DFT results

When BiSb3Se6 (Pmc21) is calculated with HSE06 hybrid DFT, the calculated electronic band gap is 1.36 eV. When MgNi2P4 (Fddd) is calculated with r2SCAN meta-GGA, the calculated electronic band gap is 0.00 eV. We ran HSE06 hybrid DFT on MgHg2Cd2Te5 (I-4m2) and found that its calculated electronic band gap is 1.16 eV. We ran r2SCAN meta-GGA on AlN$_3$Sr$_3$ (P6$_3$/m) and found that its calculated electronic band gap is 0.82 eV. When Ga2Si2O7 (C2/c) is calculated with DD-r2SCANH with spin-orbit coupling, the calculated electronic band gap is 8.01 eV. We ran HSE06 hybrid DFT on Na3As-type trilithium phosphide and found that its calculated electronic band gap is 1.30 eV. When Cu$_2$C$_3$N$_6$H$_6$Br$_2$ (P2$_1$/m) is calculated with r2SCAN+rVV10, the calculated electronic band gap is 2.72 eV. We ran r2SCAN meta-GGA on BaPtI6 (R-3) and found that its calculated electronic band gap is 1.11 eV. When BeMgTe$_2$ (Pna2$_1$) is calculated with HSE06 hybrid DFT, the calculated electronic band gap is 3.27 eV. When In$_3$S$_6$Sc (I4$_1$/amd) is calculated with r2SCANh, the calculated electronic band gap is 1.86 eV. We ran G0W0 with spin-orbit coupling on BiBO$_3$ (bismuth orthoborate) (P2$_1$/c) and found that its calculated electronic band gap is 4.63 eV. We ran HSE06 hybrid DFT on Cu2AlBS4 (I-4) and found that its calculated electronic band gap is 2.98 eV. We ran r2SCAN+rVV10 on KCaCl3 (Pm-3m) and found that its calculated electronic band gap is 5.45 eV. We ran r2SCAN+rVV10 on bcc sulfur(VI) fluoride and found that its calculated electronic band gap is 7.32 eV. We ran HSE06 hybrid DFT on 8H-ZnS (P63mc) and found that its calculated electronic band gap is 3.39 eV. Experiment gives ZnS (P63mc) a band gap of 3.83 eV (8H). We ran r2SCAN meta-GGA on AuInLu (P$\bar{6}$2m) and found that its calculated electronic band gap is 0.00 eV. When B$_2$Mn$_2$Si (Cmmm) is calculated with r2SCAN meta-GGA, the calculated electronic band gap is 0.00 eV. We ran r2SCAN meta-GGA on AlFe$_7$ (I4/mmm) and found that its calculated electronic band gap is 0.00 eV. When Ag$_3$Bi$_2$K$_3$ (R$\bar{3}$m) is calculated with r2SCAN+rVV10, the calculated electronic band gap is 1.22 eV. When HgMgSSe (R3m) is calculated with HSE06 hybrid DFT, the calculated electronic band gap is 1.24 eV. When Bi$_4$Po$_7$Sn (P$\bar{3}$m1) is calculated with HSE06 hybrid DFT (remark: without spin-orbit coupling), the calculated electronic band gap is 0.08 eV. We ran HSE06 hybrid DFT on Sr2YTaO6 (P21/c) and found that its calculated electronic band gap is 5.50 eV. In the lab, it shows an optical gap of 4.7 eV (at room temperature, from the onset of optical absorption). We ran HSE06 hybrid DFT on BiFeMg$_2$O$_6$ (R3) and found that its calculated electronic band gap is 2.67 eV. We ran HSE06 hybrid DFT on O$_7$S$_3$Si$_2$Sm$_4$ (I4$_1$/amd) (remark: 4f levels left out) and found that its calculated electronic band gap is 3.61 eV.